## KC2PO4N4H6 (Fdd2, no. 43)
r2SCAN meta-GGA results
V/N: 10 A^3/atom

## NiRhAl2 (Fm-3m, no. 225)
r2SCAN+rVV10 results
V/N: 13 A^3/atom

## GaHfOSe2 (R3m)
r2SCAN meta-GGA results
V/N: 21 A^3/atom

## W9Si18H (I-4m2, no. 119), spin polarization neglected
r2SCAN meta-GGA results
V/N: 13 A^3/atom

## Ga2SiO5 (Pnnm, no. 58)
r2SCAN meta-GGA results
V/N: 12 A^3/atom

## tantalum (Ta) (Pnma, no. 62)
r2SCAN meta-GGA results
V/N: 18 A^3/atom
measured: Ta (P-421m): volume = 18.41 Å³/atom (diffraction)

## BaSrZnTeO6 (R-3, no. 148)
r2SCAN+rVV10 results
V/N: 13 A^3/atom

## RbAlTaO3F3 (I2_12_12_1, no. 24)
r2SCAN meta-GGA results
V/N: 14 A^3/atom

## Zr4O6(OH)4·H2O (C2/c, no. 15)
r2SCAN meta-GGA results
V/N: 10 A^3/atom

## Ba2RhGa (R3m, no. 160)
r2SCAN+rVV10 results
V/N: 36 A^3/atom

## RhTc2O6 (P4_2/mnm, no. 136)
r2SCAN meta-GGA results
V/N: 11 A^3/atom

## Bi4Cu4O4S5 (P2/m, no. 10)
r2SCAN+rVV10 results
V/N: 17 A^3/atom